{"formula": "CoNiGeSi", "sg": "No. 99", "xc": "SevenNet-0 (machine-learned potential)", "stiffness matrix element C11 [GPa]": 172.7, "stiffness matrix element C12 [GPa]": 177.8, "stiffness matrix element C13 [GPa]": 143.0, "stiffness matrix element C33 [GPa]": 378.3, "stiffness matrix element C44 [GPa]": 51.89}
{"formula": "MnFe₂CoNi₈", "sg": "No. 25", "case": "(010) biaxial strain, ε = -0.8%", "xc": "PBE", "lattice parameter a [Å]": 3.511, "lattice constant b [Å]": 3.602, "unit cell dimension c [Å]": 10.55, "theoretical density [g cm⁻³]": 8.653, "average nearest-neighbor distance ⟨d_NN⟩ [Å]": 2.471, "shortest Co nearest-neighbour distance [Å]": 2.433}
{"formula": "ordered Hf₀.₅Ti₀.₅I₄", "sg": "No. 3", "case": "-1% [100] uniaxial strain", "xc": "PBE+D3(BJ)", "lattice parameter a [Å]": 6.820, "lattice constant b [Å]": 8.270, "unit cell dimension c [Å]": 7.036, "theoretical density [g cm⁻³]": 5.451, "average nearest-neighbor distance ⟨d_NN⟩ [Å]": 2.705, "shortest Ti nearest-neighbour distance [Å]": 2.579}
{"formula": "Sc₂LuAlO₆", "sg": "No. 187", "case": "P = 6 GPa", "xc": "r2SCAN", "lattice parameter a [Å]": 3.391, "unit cell dimension c [Å]": 11.62, "theoretical density [g cm⁻³]": 5.565, "average nearest-neighbor distance ⟨d_NN⟩ [Å]": 1.987, "shortest Al nearest-neighbour distance [Å]": 1.783, "maximum first-shell Al–neighbour separation r_max [Å]": 1.958}
{"formula": "ordered In₀.₅Al₀.₅As₀.₂₅Sb₀.₇₅", "sg": "No. 25", "case": "(100) biaxial strain, ε = -0.8%", "xc": "PBEsol", "V/N [Å³ per atom]": 30}
{"formula": "Ge₂Ga₂Te₅", "sg": "No. 160", "xc": "r2SCAN+rVV10", "remark": "doubtful: it includes the strain energy of another functional's geometry", "heat of formation [eV per atom]": -0.2}
{"formula": "HfSe₂", "sg": "No. 137", "case": "P = 2 GPa", "xc": "PBE", "V/N [Å³ per atom]": 23}
{"formula": "HgBe3S3Se", "sg": "P3m1", "xc": "WC", "CBM effective mass [m_e]": 0.29}
{"formula": "BrF3", "sg": "Cmc21", "case": "+3% uniaxial strain along [001], other dimensions held", "xc": "r2SCAN+D3(BJ)", "maximum first-shell Br–neighbour separation r_max [Å]": 1.807}
{"formula": "ordered W₀.₃₇₅Mo₀.₆₂₅N", "sg": "No. 25", "case": "Pmm2 chemical order, 44% hetero-pairs", "xc": "LDA", "V/N [Å³ per atom]": 10}
{"formula": "W₂MoSi₆", "sg": "No. 21", "case": "(100) biaxial strain, ε = +0.8%", "xc": "PBEsol", "V/N [Å³ per atom]": 13}
{"formula": "PdNi2Si3", "sg": "P4mm", "xc": "MACE-MPA-0 (machine-learned potential)", "lowest q = 0 optical phonon frequency ν_opt (minus sign if imaginary) [cm^-1]": 66.45}
{"formula": "HfSSe", "sg": "P3m1", "xc": "PET-OMAD-S+D3(BJ) (machine-learned potential)", "V/N [Å³ per atom]": 21}
{"formula": "InB₅N₆", "sg": "No. 187", "xc": "LDA", "remark": "doubtful", "electronic DOS in a window of about ±0.4 eV centered on the Fermi energy [states/eV per atom]": 0.089}
{"formula": "zinc-blende GaAs", "sg": "F-43m", "case": "+0.75% biaxial strain in the (110) plane", "xc": "PBEsol+D3(BJ)", "energy relative to the unstrained structure [meV per atom]": 1.019, "mean biaxial stress (tension positive) [GPa]": 1.271}
{"formula": "Tl₂CdSe₂O₆", "sg": "No. 166", "xc": "PBE", "remark": "doubtful", "CBM effective mass [m_e]": 1.04}
{"formula": "PbCdF4", "sg": "P4/mmm", "xc": "GW (G0W0 from LDA)", "calculated bandgap energy [eV]": 5.2}
{"formula": "TaMnCoAl", "sg": "F-43m", "case": "+0.75% uniaxial strain along [110]", "xc": "PW91", "V/N [Å³ per atom]": 13}
{"formula": "ordered Ba₀.₅Sr₀.₅ZrO₃", "sg": "No. 38", "case": "[010], [001] shear strain component = +3%", "xc": "PBEsol", "CBM effective mass [m_e]": 0.60}
{"formula": "ordered Mg₀.₅Zn₀.₅O", "sg": "No. 123", "case": "-2.4% [110] uniaxial strain", "xc": "HSE06@PBE", "calculated bandgap energy [eV]": 3.3, "observed": "Mg0.5Zn0.5O (alloy, P63mc): band gap 4.5 eV (film)"}
{"formula": "Ca₂NbSnO₆", "sg": "No. 87", "xc": "r2SCAN", "electronic DOS in a window of about ±0.2 eV centered on the Fermi energy [states/eV per atom]": 0.613}
{"formula": "SiCO₄", "sg": "No. 4", "case": "(010) biaxial strain, ε = +2.4%", "xc": "PBEsol", "V/N [Å³ per atom]": 11}
{"formula": "ordered Si₀.₅Ge₀.₂₅Sn₀.₂₅", "sg": "No. 156", "xc": "PBE", "V/N [Å³ per atom]": 25}
{"formula": "Y₂NClI₂", "sg": "No. 115", "xc": "PBEsol", "theoretical density [g cm⁻³]": 5.274, "average nearest-neighbor distance ⟨d_NN⟩ [Å]": 2.838, "lattice parameter a [Å]": 4.757, "unit cell dimension c [Å]": 6.694, "Y-site bond length averaged over the 4 nearest neighbours [Å]": 2.625}